CdMnTe2 (space group P3m1) by PW91 (remark: not the ground state; doubtful: the gap is so narrow that the bands may be inverted) => directionally averaged hole effective mass (harmonic mean) 0.202 m_e
CoO6Pr2Ti (space group Fm-3m) by PET-OMat-S (machine-learned potential) => GH 75.59 GPa, E_Hill 196.0 GPa, elastic stiffness coefficient c11 277.1 GPa, elastic stiffness coefficient c12 102.3 GPa, elastic stiffness coefficient c44 68.60 GPa
HfO3Pb (space group I4/m) by DFT-PBEsol => formation energy -2.58 eV/atom
ordered Sc0.5In0.5N (space group R-3m), +2.4% axial strain in the [1-100] direction by DFT-PBE => low-frequency dielectric constant 58.3
Al4VZn (space group P6322) by DFT-PBE => lattice parameter along the a axis 4.905 Å, unit cell dimension c 8.933 Å
ordered Ge0.5Sn2.5N4 (space group Pm) by vdW-DF2 (remark: doubtful: it includes the strain energy of another functional's geometry) => formation energy 0.38 eV/atom
Al5Cu3Ni2 (space group P4/mmm), sheared by +3% between the [001] and [100] axes by PET-OMat-S (machine-learned potential) => energy relative to the unstrained structure 3.287 meV/atom, shear stress 2.749 GPa
anatase HfO2 (space group I41/amd) by DFT-PBE => calculated Eg (direct) 4.814 eV; vs experiment: HfO2 (monoclinic, P21/c): smallest direct gap 5.61 eV (powder, 300 K, diffuse reflectance)
FO4Pb3V (space group I4/mcm) by DFT (r2SCAN) => largest single-site spin moment (m_max) 1.740 Bohr magnetons
Mg3SSe5Zn3 (space group Cm), +0.75% (001) biaxial strain by DFT (LDA) => calculated Eg (direct) 1.687 eV
wurtzite SZn, +2% (0001) biaxial strain by SevenNet-0 (machine-learned potential) => energy relative to the unstrained structure 6.716 meV/atom, half-trace of the in-plane stress tensor (compression negative) 2.583 GPa
AsIS (space group Pnma) by r2SCAN+D3(BJ) => volume 27.4 Å³/atom
Ni2In-type Cu2In by optB88-vdW => formation energy 0.13 eV/atom; vs experiment: formation enthalpy -24 kJ/mol (η)
AlGa2PAs2 (space group Imm2) by DFT-PBEsol (remark: doubtful) => low-frequency dielectric constant 13.4
MoNW (space group P2/m), sheared by +4.5% between the [010] and [100] axes by DFT-PBE => DOS within ~0.2 eV of EF 0.586 states/eV per atom, energy relative to the unstrained structure 7.675 meV/atom, shear stress 4.602 GPa
CCrNTi (space group Pmmm) by DFT-PBE => DOS within ~0.4 eV of EF 0.202 states/eV per atom, largest single-site spin moment (m_max) 2.275 Bohr magnetons
C4NbV3 (space group P4/mmm) by MACE-MPA-0 (machine-learned potential) => lowest optical-branch frequency at the BZ center (negative for an imaginary mode) 138.4 1/cm
ordered Sn0.5Si0.5O2 (space group Cmmm) by GW (G0W0 from PBE) => calculated energy band gap 4.14 eV
Bi2GeSTe3, sheet by DFT-PBEsol (remark: doubtful) => ionization potential 4.52 eV
HfTi2Si2 (space group I4/mmm), -2.4% biaxial strain in the (110) plane by DFT-PBEsol => DOS within ~0.2 eV of EF 0.686 states/eV per atom
Pd4Se (space group P-421c), lattice parameters set to Pd4S values by DFT-PBEsol => DOS within ~0.2 eV of EF 0.404 states/eV per atom
AlGaO6Ti2 (space group R3), +1.5% (0001) biaxial strain by DFT-PBEsol => volume 10.0 Å³/atom
orthorhombic LaO4Ta by DFT-PBE => lattice parameter along the a axis 3.972 Å, unit-cell edge length b 14.99 Å, unit cell dimension c 5.665 Å, volumetric mass density 7.557 g/cm³, average nearest-neighbor distance ⟨dNN⟩ 2.040 Å, shortest Ta–X distance (X in the first shell) 1.926 Å; vs experiment: a = 3.948, b = 14.688, c = 5.679 Å (diffraction, on the paper's own axes)
N3Ta2Zr (space group C2/m) by optB88-vdW => calculated energy band gap 0.00 eV